DFT results

| compound | symmetry | lab value | method | bulk modulus [GPa] |
|---|---|---|---|---|
| YAlO$_3$ | No. 62 | bulk modulus = 192 GPa (isothermal equation of state from diffraction to 8.8 GPa) | LAK | 207 |
| TbB4 | P4/mbm | bulk modulus = 176.1 GPa (powder, 295 K, diamond-cell XRD to 10 GPa) | r2SCAN+rVV10 | 189 |